Computed values

Formula, Symmetry, Case, expt., Theory, Remark, Result
KCO2H, Cmcm, -, -, DFT-HSE06, -, longest K bond length in the first coordination shell 3.524 angstrom
Hf4CuAl, P4/mmm, -, -, PET-OMat-S (machine-learned potential), -, lowest zone-center optical phonon frequency (negative if imaginary) 64.42 1/cm
Al2AgCuS3Te, Pm, -, -, DFT (LDA), doubtful: it includes the strain energy of another functional's geometry, heat of formation -0.6 eV atom⁻¹
Pd2PtAl5, I4/mmm, -, -, PET-OMat-S (machine-learned potential), -, bulk elastic modulus 130 GPa
Al2Ir3Mn, P-3m1, under 5 GPa, -, PBEsol+DMFT, -, maximum long-time d-shell magnetic moment in the paramagnetic phase 3.637 μ_B; largest instantaneous d-shell magnetic moment 3.787 μ_B
InSiO3, P-31m, -, -, mTASK, -, reciprocal of the direction-averaged inverse hole effective mass 1.037 m_e
Nb6FePd, Pm-3, -, -, DFT-PBEsol, -, bulk elastic modulus 209 GPa
PtRb4As2, R-3m, under 3 GPa, -, vdW-DF3-opt2, -, N(E) within ~0.2 eV of EF 0.862 states/eV per atom
FeKSe2, C2/c, "(001) biaxial strain, ε = +0.75%", -, DFT-r2SCAN, -, "calculated direct gap Eg,dir 1.218 eV"
Mg2TiO4, I-42d, -, "Mg2TiO4 (alloy, Fd-3m): formation enthalpy -2163 kJ/mol (298 K, quoted from thermochemical tables)", DFT-r2SCAN, -, heat of formation -3.1 eV atom⁻¹
Al6AgCoRu2, Amm2, under 20 GPa, -, DFT-r2SCAN, -, N(E) within ~0.2 eV of EF 0.332 states/eV per atom
RhKSe2, R-3m, -, -, DFT-PBEsol, -, average volume per atom 22 A^3/atom
InAlGa2Mn2, Amm2, -, -, DFT-PBEsol, -, N(E) within ~0.4 eV of EF 0.584 states/eV per atom; DOS spin polarization near EF -8.60 %; highest spin magnetic moment among all atomic sites 1.604 μ_B
AuAgZr6, Pm-3, -, -, DFT-HSE06, doubtful: it includes the strain energy of another functional's geometry, heat of formation -0.2 eV atom⁻¹
Ga2Cu3Ni3, Pmmm, -, -, DFT-r2SCAN, -, Debye temperature from elastic wave velocities 424.1 K
MgTiIrAl, F-43m, -, -, N12, -, C44 117.4 GPa; ν (Hill average) 0.284; polycrystalline longitudinal elastic wave velocity vl 5.556 km s⁻¹; isotropic aggregate VS 3.052 km s⁻¹; Debye temperature from elastic wave velocities 412.8 K
FeLi2O4, Cmcm, -, -, PET-OMat-S (machine-learned potential), not the ground state, lowest zone-center optical phonon frequency (negative if imaginary) 88.74 1/cm
γ′-trinickel aluminide, Pm-3m, -0.8% uniaxial strain parallel to [111], -, PET-OMat-S (machine-learned potential), -, E_strain 0.693 meV atom⁻¹; σ_uniaxial (tensile > 0) -2.516 GPa
C4H10Br2CuN10, P-1, under 2 GPa, -, rVV10, doubtful, reciprocal of the direction-averaged inverse hole effective mass 4.457 m_e
RhCo3Ni2, Amm2, -, -, DFT (LDA), -, N(E) within ~0.2 eV of EF 1.140 states/eV per atom; DOS spin polarization near EF -43.45 %; highest spin magnetic moment among all atomic sites 1.714 μ_B
rock salt tin telluride, Fm-3m, -, band gap 0.3 eV (0 K), rVV10, doubtful: the gap is so narrow that the bands may be crossed or inverted, "calculated direct gap Eg,dir 0.058 eV"
AmI3, P63/m, -, -, DFT-HSE06, -, average volume per atom 38 A^3/atom
PtSr2, R-3m, -, -, PBEsol+SOC, -, N(E) within ~0.2 eV of EF 0.390 states/eV per atom
Fe9Hf2Sc, R-3m, -, -, OFR2, doubtful: it includes the strain energy of another functional's geometry, heat of formation -0.2 eV atom⁻¹
Hf3Pd5, P4/mmm, -, -, DFT-r2SCAN, -, N(E) within ~0.2 eV of EF 0.467 states/eV per atom; G_VRH 57.81 GPa; polycrystalline Young's modulus (Hill) 156.1 GPa; C11 226.1 GPa; C12 168.5 GPa; C13 125.5 GPa
Zn4FeRu, Pmmm, -, -, r²SCAN-L, -, calculated bandgap energy 0.0 eV
Ru2MnMg, R-3m, "(0001) biaxial strain, ε = +1.5%", -, BEEF-vdW, -, N(E) within ~0.4 eV of EF 1.094 states/eV per atom; highest spin magnetic moment among all atomic sites 2.512 μ_B
Mg4Cd2Se3Te3, P3m1, -, -, DFT-HSE06, -, calculated bandgap energy 1.6 eV
SnLa4PTe2, P2/m, -, -, BEEF-vdW, -, heat of formation -1.4 eV atom⁻¹
Li3MgRh4Zn4, Cm, -, -, vdW-DF3-opt1, -, average volume per atom 13 A^3/atom
Cs2BaClI3, Immm, -, -, BEEF-vdW, -, "calculated direct gap Eg,dir 3.628 eV"
Zn6RuFe, Cmcm, -, -, DFT-PBEsol, -, N(E) within ~0.4 eV of EF 0.360 states/eV per atom; highest spin magnetic moment among all atomic sites 2.060 μ_B